Calculated properties

## Sc6GeTe5 [C2/m, no. 12]
r²SCAN results
density of states N(E) averaged over approximately EF ± 0.4 eV: 0.550 states/eV per atom

## ε-InSe, Mo replacing Se (site 1 of 2), 1 out of 16
DD-RSH-CAM results
remark: doubtful: the moment doesn't fit the electron count, so bands are partly filled on this k-mesh
theoretical largest gap near EF: 0.203 eV
theoretical E_gap (HOMO-LUMO): 0.000 eV
total spin magnetic moment of the cell: 0.500 μ_B
highest spin magnetic moment among all atomic sites: 0.176 μ_B
measured: undoped InSe (P-6m2): band gap = 1.31 eV (4 K, near-band-edge photoluminescence peak)

## Sc3InAl3N7 [Cm, no. 8], Mg replacing Sc (site 3 of 3), 1 out of 9
GGA-PBEsol results
substitutional energy: 3.11 eV

## Nb4SnSe8 [F-43m], Sb substituting for Sn, 1 in 4
r²SCAN results
remark: doubtful: the moment doesn't fit the electron count, so bands are partly filled on this k-mesh
total spin magnetic moment of the cell: 7.453 μ_B
highest spin magnetic moment among all atomic sites: 0.342 μ_B

## A15 Ta3Au, Sc replacing Ta, 1 out of 24
GGA-PBEsol results
substitutional energy: -0.48 eV

## BaSr2Zn, film with its surfaces parallel to the (110) planes, film thickness ~8 Å, plane indexed on the ordered lattice, K replacing the outermost Ba atoms
N12 results
density of states N(E) averaged over approximately EF ± 0.2 eV: 1.161 states/eV per atom

## Fe2CoCuN [P4/mmm, no. 123]
HSE results
highest spin magnetic moment among all atomic sites: 2.672 μ_B

## MgAl2Se4 [R-3m, no. 166], 2D sheet, 2-layer stack
HSE06+D3 results
theoretical electronic band gap: 2.23 eV

## Ta5Ru6Cu [Immm]
vdW-DF2 results
remark: doubtful: it includes the strain energy of another functional's geometry
formation energy: -0.25 eV per atom

## Hf6InAl [P4/mmm, no. 123], neutral Al antisite on the Hf site (next to 4 Al and 8 Hf), pure-element reservoirs, 32-atom supercell
HSE results
remark: doubtful: it includes the strain energy of another functional's geometry
formation energy: -0.48 eV

## VSe2, sheet
r2SCAN+rVV10 results
highest spin magnetic moment among all atomic sites: 1.137 μ_B

## Sr2SnO4 [Cmce], Br substituting for O (4-fold site), 1 in 16
r²SCAN results
unit-cell parameter a: 6.072 angstrom
lattice parameter b: 12.28 angstrom
lattice parameter c: 6.115 angstrom
average of the 2 shortest interatomic distances from the doping site: 2.737 angstrom
relative change in volume per atom: 9.534 %

## cubic InP [F-43m, no. 216]
HSE12 results
theoretical largest gap near EF: 1.674 eV
theoretical E_gap (HOMO-LUMO): 1.674 eV
measured: band gap = 1.3 eV (p-type)

## perovskite CaRuO3, (001) facet, t_film = 5.3 Å
HSE results
remark: doubtful
theoretical electronic band gap: 0.76 eV
measured: bulk CaRuO3 (Pnma): band gap = 0 eV (a metal, no gap)

## Ru2Al3 [I4/mmm, no. 139], (110) facet, t_film = 8.7 Å
r2SCAN+rVV10 results
theoretical electronic band gap: 0.00 eV

## Cd3O2S [Cc, no. 9], Au replacing Cd (next to 3 O), 1 out of 18
GGA-PBEsol results
total spin magnetic moment of the cell: 0.904 μ_B
highest spin magnetic moment among all atomic sites: 0.192 μ_B

## Cs2Pb2STe2 [C2/m, no. 12]
GGA-PBEsol results
orientationally averaged effective hole mass (harmonic average): 1.118 mₑ
VRH shear modulus G: 3.73 GPa
modulus of elasticity (Hill average): 10.23 GPa
Hill-averaged Poisson ratio: 0.373
polycrystalline longitudinal elastic wave velocity vl: 1.845 km/s

## Bi2S2Se, neutral Se vacancy in a sheet, supercell of 35 atoms
HISS results
ionization potential (IP): 5.85 eV

## PdSeO3, neutral Pd antisite on the Se site in a sheet, supercell of 40 atoms
r²SCAN results
remark: doubtful
EA: 4.71 eV

## Rh4Sn3As [Pm, no. 6], Pd replacing Rh (next to 1 As, 2 Rh and 5 Sn), 1 out of 16
GGA-PBEsol results
substitutional energy: -0.27 eV

## Nd2Cu2Cd [Cmmm], (110) surface, 4.0 Å film
PBEsol+SOC results
remark: doubtful: differences from other cells or methods may come from unequal k-meshes, smearings or other settings
density of states N(E) averaged over approximately EF ± 0.2 eV: 2.595 states/eV per atom
maximum magnitude of the site-projected orbital moment: 2.424 μ_B

## SrRuRhP2 [I-4m2, no. 119]
GGA-PBEsol results
remark: without LO-TO splitting
ω_max(Γ): 399 cm-1

## IrCo2Pt [P4/nmm, no. 129], Ag replacing Pt, 1 out of 8
r²SCAN results
unit-cell parameter a: 3.764 angstrom
lattice parameter c: 7.419 angstrom
average of the 12 shortest interatomic distances from the doping site: 2.742 angstrom
relative change in volume per atom: 0.589 %

## MgSc2Pd4Sn [R-3m], neutral Pd vacancy (next to 3 Mg, 6 Pd, 4 Sc and 1 Sn), 32-atom cell
GAM results
density of states N(E) averaged over approximately EF ± 0.4 eV: 0.519 states/eV per atom

## MgCu3Zn9 [P-1, no. 2]
r²SCAN results
density of states N(E) averaged over approximately EF ± 0.4 eV: 0.271 states/eV per atom

## Hf3ZrC2N2 [P4mm, no. 99]
r2SCAN+rVV10 results
remark: doubtful: the k-mesh, or the interpolation on it, may be too coarse
density of states N(E) averaged over approximately EF ± 0.4 eV: 0.179 states/eV per atom

## TiRhP [P-62m, no. 189], (10-10) facet, t_film = 21.5 Å
HSE results
remark: doubtful: it includes the strain energy of another functional's geometry
surface energy per unit area: 2.51 J/m²

## HfNi4Al3 [R-3m, no. 166], Ge replacing Al (8-fold site), 1 out of 12
LDA results
density of states N(E) averaged over approximately EF ± 0.4 eV: 0.549 states/eV per atom

## La2GaAl5 [Amm2, no. 38]
HSE results
remark: doubtful
density of states N(E) averaged over approximately EF ± 0.2 eV: 0.244 states/eV per atom

## Ag2CuSnSe4 [I-4], Fe substituting for Cu, 1 in 4
GGA-PBEsol results
density of states N(E) averaged over approximately EF ± 0.4 eV: 0.454 states/eV per atom
spin polarization P close to the Fermi level: 0.30 %
total spin magnetic moment of the cell: 3.897 μ_B
highest spin magnetic moment among all atomic sites: 3.096 μ_B

## LaZnRhGe2 [I-4m2], (100) surface, 6.2 Å film
GGA-PBEsol results
density of states N(E) averaged over approximately EF ± 0.2 eV: 0.682 states/eV per atom

## Li3BaNb4O12 [Im-3, no. 204], neutral O vacancy, supercell of 40 atoms
r²SCAN results
mean outward NN displacement Δr around the defect: 0.128 angstrom
maximum change in position of a host atom: 0.248 angstrom